Simulation summary

tetragonal perovskite BaTiO3 / r2SCAN (remark: without LO-TO splitting) / highest zone-center phonon: 552 cm-1 [experiment: highest zone-centre phonon 519 cm⁻¹ (polycrystal, Raman)]
NiMn2Se4 (Fd-3m, #227) / PBE (remark: doubtful) / lattice constant a: 10.28 Å / density: 5.919 g/cm³ / mean distance to the nearest neighbour: 2.376 Å / shortest distance from Mn to its first shell of neighbours: 2.518 Å / longest distance from Mn to its first shell of neighbours: 2.518 Å
CdVGeO5 (C2/c, #15) / PBE+U / volume: 12.2 Å³/atom
TaVNbCN2 (Amm2, #38), +3% equibiaxial strain in (010), other strain components zero / PBEsol / density of states within about 0.4 eV of the Fermi level: 0.308 states/eV per atom / energy relative to the unstrained cell: 38.88 meV/atom / mean in-plane stress, positive in tension: 18.40 GPa